DFT results

[r2SCAN] BaCuSF(100) (P4/nmm, #129), d_slab = 4.0 Å: calculated E_g = 1.31 eV [experiment: bulk BaCuSF (P4/nmm): band gap 3.2 eV (optical measurement)]
[PBEsol] Y₃GeTe₂(100) (Immm, #71), d_slab = 6.3 Å: surface energy σ = 1.18 J/m²
[HSE06] layered LiRhO₂(112̄0), d_slab = 7.6 Å: calculated E_g = 0.79 eV
[PBEsol+DMFT] Rh2NiGe (Fm-3m), (110) surface, 4.2 Å film: largest persistent d-electron local moment in the paramagnet = 0.616 Bohr magnetons, largest instantaneous d-electron local moment = 1.209 Bohr magnetons, quasiparticle mass enhancement = 1.971